{"formula": "Nb3VGa2C2", "sg": "P3m1", "xc": "DFT (PBEsol)", "incompressibility [GPa]": 191}
{"formula": "cubic Co4 Ge4 Nb1 Ta3", "sg": "P-43m, No. 215", "xc": "SevenNet-0 (machine-learned potential)", "incompressibility [GPa]": 148}
{"formula": "monoclinic Ag1 Cu3 In1", "sg": "Cm, No. 8", "xc": "r2SCAN+D3(BJ)-ATM", "DOS near E_F (about ±0.2 eV) [states/eV per atom]": 0.273}
{"formula": "A15 trichromium silicide", "xc": "OFR2", "formation energy from the elements [eV per atom]": -0.31, "expt.": "formation enthalpy -138.1 kJ/mol (A15)"}
{"formula": "monoclinic La2 Nd1 Pd4 Y1", "sg": "Cm, No. 8", "xc": "PET-OMat-S (machine-learned potential)", "Hill-averaged shear modulus G_H [GPa]": 17.73, "aggregate Young's modulus Y (VRH) [GPa]": 49.01, "maximum phonon frequency at Γ (simulation cell) [1/cm]": 136.5, "ν_VRH": 0.382, "isotropic aggregate V_P [km/s]": 3.433, "v_t (polycrystal) [km/s]": 1.501}
{"formula": "orthorhombic Mg1 O5 Ti1 Zr1", "sg": "Cmc2_1, No. 36", "case": "at 4 GPa", "xc": "rigid-ion Morse (force field)", "atomic volume [Å³ per atom]": 12.4}
{"formula": "orthorhombic Ge1 Si2", "sg": "Imma, No. 74", "case": "(001) biaxial strain, ε = -2%", "xc": "r2SCAN meta-GGA", "atomic volume [Å³ per atom]": 20.4}
{"formula": "cubic Ga1 Li2 Pd1", "sg": "F-43m, No. 216", "xc": "r2SCAN meta-GGA", "atomic volume [Å³ per atom]": 13.9}
{"formula": "hexagonal Co1 Ir1 V1", "sg": "P6_3/mmc, No. 194", "case": "(0001) biaxial strain, ε = +0.75%", "xc": "HSE06 hybrid DFT", "remark": "without LO-TO splitting", "highest-frequency Γ mode without LO–TO splitting [1/cm]": 280}
{"formula": "tetragonal Au1 Pd1 Si2 Sr1", "sg": "I-4m2, No. 119", "case": "-1.2% strain applied along the [110] axis", "xc": "r2SCAN meta-GGA", "DOS near E_F (about ±0.2 eV) [states/eV per atom]": 0.419, "energy relative to the unstrained structure [meV/atom]": 0.783, "uniaxial stress (tension positive) [GPa]": -1.079}
{"formula": "rhombohedral Ga1 Ir1 Sr2", "sg": "R3m, No. 160", "xc": "r2SCAN meta-GGA", "remark": "doubtful", "average Fermi velocity [10⁵ m/s]": 3.757}
{"formula": "tetragonal P1 S1 Zr1", "sg": "P4/nmm, No. 129", "xc": "DFT-LDA", "DOS near E_F (about ±0.2 eV) [states/eV per atom]": 0.325}
{"formula": "TiAl3-type VPt3", "case": "+0.75% strain applied along the [110] axis", "xc": "MEAM (force field)", "atomic volume [Å³ per atom]": 14.5, "expt.": "unstrained VPt3 (I4/mmm): volume 14.36 Å³/atom (diffraction)"}
{"formula": "orthorhombic Ge4 Nb3 Ti4 Zr1", "sg": "Amm2, No. 38", "xc": "DFT (PBEsol)", "calculated E_gap [eV]": 0.00}
{"formula": "h-BN", "sg": "P63/mmc", "case": "+1.5% uniaxial strain along [1-100], other dimensions held", "xc": "r2SCAN+rVV10", "calculated E_gap [eV]": 4.61, "expt.": "unstrained BN (hexagonal, P63/mmc): band gap 6.4 eV (approximate)"}
{"formula": "orthorhombic Cd1 Mg2 S2 Se2 Zn1", "sg": "Amm2, No. 38", "xc": "HSE06 hybrid DFT", "calculated E_gap [eV]": 2.86}
{"formula": "trigonal Ag2 Ca3 P4 Zn2", "sg": "P-3m1, No. 164", "xc": "PET-OMat-S (machine-learned potential)", "Hill-averaged shear modulus G_H [GPa]": 36.49, "aggregate Young's modulus Y (VRH) [GPa]": 92.06, "c11 [GPa]": 134.7, "c12 [GPa]": 56.73, "c13 [GPa]": 30.30, "c33 [GPa]": 92.67}
{"formula": "Cu2HgSiS4", "sg": "Pc", "case": "+3% shear strain between [001] and [010]", "xc": "CAM-B3LYP", "calculated direct band gap [eV]": 4.764}
{"formula": "monoclinic ordered Sc0.5Ga0.5N", "sg": "P2/m, No. 10", "xc": "PET-OMAD-S (machine-learned potential)", "lowest zone-center optical phonon frequency (negative if imaginary) [1/cm]": 114.3}
{"formula": "rhombohedral Cl6 Li2 Rb1 Y1", "sg": "R-3, No. 148", "case": "sheared by +5.4% between the [0001] and [1-100] axes", "xc": "HSE06 hybrid DFT", "calculated E_gap [eV]": 6.74}
{"formula": "rhombohedral Ca3 La2", "sg": "R-3m, No. 166", "xc": "r2SCAN meta-GGA", "lowest zone-center optical phonon frequency (negative if imaginary) [1/cm]": 32.21}
{"formula": "orthorhombic Al2 Mn1 V1", "sg": "Imm2, No. 44", "xc": "HSE06 hybrid DFT", "atomic volume [Å³ per atom]": 12.5}
{"formula": "tetragonal Ag1 Sr2 Zn1", "sg": "P4/mmm, No. 123", "xc": "HSE06 hybrid DFT", "remark": "doubtful", "average Fermi velocity [10⁵ m/s]": 5.399}
{"formula": "HfZrSe2Te2", "sg": "P2/m", "xc": "rev-vdW-DF2", "DOS near E_F (about ±0.2 eV) [states/eV per atom]": 0.189, "Hill-averaged shear modulus G_H [GPa]": 20.29, "aggregate Young's modulus Y (VRH) [GPa]": 49.66, "ν_VRH": 0.224}